DFT results

With PET-OMAD-S (machine-learned potential), we obtain for Hf3WCN3 (P4mm) a shear modulus (Hill average) of 137.2 GPa, a Young's modulus (Hill average) of 351.9 GPa, an elastic constant C11 of 449.8 GPa, an elastic constant C12 of 243.1 GPa, an elastic constant C13 of 112.2 GPa and an elastic constant C33 of 587.0 GPa.

With GGA-PBEsol, we obtain for SnGe3 (P-4m2) (+1% biaxial strain in the (110) plane) a strain normal to the (110) plane of -0.867 %.

With LDA, we obtain for VPt2Se4Te2 (C2/m, no. 12) a formation energy of -0.3 eV per atom.

Calculations on InScN2 (P3m1, no. 156) with GGA-PBEsol yield an elastic constant C33 of 157.7 GPa and an elastic constant C44 of 48.30 GPa.

Calculations on Sr2HfTiO6 (Fm-3m) (-2% biaxial strain in the (001) plane) with PET-OMAD-S (machine-learned potential) yield an energy relative to the unstrained cell of 12.85 meV/atom and a mean in-plane stress, positive in tension of -8.478 GPa.

Calculations on rutile GeO2 (P42/mnm) with PW91 (remark: doubtful: it includes the strain energy of another functional's geometry) yield an energy relative to the Fd-3m structure of -191.5 meV/atom.

With GGA-PBE, we obtain for In5Bi3 (I4/mcm, no. 140) (-0.75% strain applied along the [110] axis) a volume of 30 Å³ per atom.

Calculations on PbBrI (R3m) (+2.4% biaxial strain in the (0001) plane, other dimensions held) with HSE06@PBE yield a calculated smallest direct gap of 3.174 eV.

With GGA-PBEsol, we obtain for neodymium oxysulphide (Nd2O2S) (P-3m1, no. 164) a largest spin moment on one atom of 2.823 μB.

With GGA-PBE, we obtain for rutile WO2 (P42/mnm) (+2.4% biaxial strain in the (001) plane, other dimensions held) (remark: doubtful) a density of states within about 0.2 eV of the Fermi level of 0.248 states/eV per atom.

Calculations on CuSiSb2 (P4/mmm, no. 123) with rSCAN yield a density of states within about 0.2 eV of the Fermi level of 0.469 states/eV per atom.

With GGA-PBE, we obtain for Sn3Ge3N8 (Pm, no. 6) ((100) plane strained biaxially by +0.75%) a lattice constant a of 8.472 Å, a lattice constant b of 3.309 Å, a lattice constant c of 8.601 Å, a density of 5.436 g/cm³, a mean distance to the nearest neighbour of 1.917 Å and a shortest distance from Sn to its first shell of neighbours of 2.003 Å.

With LDA, we obtain for Li6MnCl8 (Fm-3m, no. 225) a largest spin moment on one atom of 4.319 μB.

With GGA-PBEsol, we obtain for Ga2InAl2N5 (R3m, no. 160) (remark: doubtful) a hole mass (harmonic mean over directions) of 0.814 m_e.

With revPBE, we obtain for Sr3GeSe4 (Pm-3m, no. 221) a bulk modulus of 40 GPa.

Calculations on SnGe4Si7 (Cm, no. 8) (+1.5% strain applied along the [010] axis) with GGA-PBE yield an electron effective mass of 0.13 electron masses.

With GGA-PBEsol, we obtain for Ca3Ga (Fm-3m, no. 225) a lowest optical phonon at the zone centre (negative if imaginary) of 78.17 cm⁻¹.

With PET-OMat-S (machine-learned potential), we obtain for Ga4SbAs3 (P-43m) a shear modulus (Hill average) of 35.14 GPa, a Young's modulus (Hill average) of 86.67 GPa, an elastic constant C11 of 87.31 GPa, an elastic constant C12 of 37.55 GPa, an elastic constant C44 of 44.29 GPa and a Poisson's ratio (Hill average) of 0.233.

With Stillinger-Weber (force field), we obtain for Zn6SeS2Te3 (P31m, no. 157) ((0001) plane strained biaxially by -1.6%) (remark: without LO-TO splitting) a highest zone-center phonon of 423 cm⁻¹.

Calculations on Hf4Se5Te3 (Cm) (Cm order with 46% unlike pairs) with SevenNet-l3i5 (machine-learned potential) (remark: doubtful: it includes the strain energy of another functional's geometry) yield a formation energy of -1.1 eV per atom.

With GGA-PBEsol, we obtain for Ta3Nb2P5 (Cm, no. 8) a formation energy of -1.1 eV per atom.

Calculations on ScGaMgO4 (R3m, no. 160) with GGA-PBE yield a formation energy of -2.7 eV per atom.

With PBEsol+D3(BJ), we obtain for Cd3Se2Te (P3m1) (+3% biaxial strain in the (0001) plane) a calculated band gap of 0.3 eV.

With GGA-PBE, we obtain for a 2D sheet of Ga2TeSe a calculated smallest direct gap of 1.248 eV.

With GFN1-xTB (tight binding), we obtain for carborundum (SiC) (P3m1, no. 156) (remark: doubtful: it relaxed to a cell whose proportions differ from the given one's by over 8%) a volume of 12 Å³ per atom. When SiC (51-layer polytype, R3m) is measured, the volume is 10.34 Å³/atom (diffraction).

With r²SCAN, we obtain for NbTi3O8 (P63mc, no. 186) an energy relative to the C2/m structure of 90.44 meV/atom.

Calculations on matlockite-type lanthanum oxide chloride ((100)-plane biaxial strain: +4.5%, cell clamped out of plane) with LAK yield a calculated band gap of 4.8 eV.

Calculations on SrCaF4 (P4/mmm) with HSE06@PBE yield a calculated smallest direct gap of 8.905 eV.

Calculations on ErAs (Fm-3m) with GGA-PBEsol (remark: not the ground state) yield a magnetic moment of 1.4 μB per atom.

With PBE+D3(BJ), we obtain for CdZnO2 (P3m1, no. 156) a volume of 14 Å³ per atom.

With rev-vdW-DF2, we obtain for TiW2 (P-3m1, no. 164) a density of states within about 0.2 eV of the Fermi level of 1.049 states/eV per atom and a mean Fermi velocity of 3.831 10⁵ m/s.

With GGA-PBE, we obtain for InGa2Bi3 (I-4m2, no. 119) ((001) plane strained biaxially by +1%) a strain normal to the (001) plane of -1.098 %.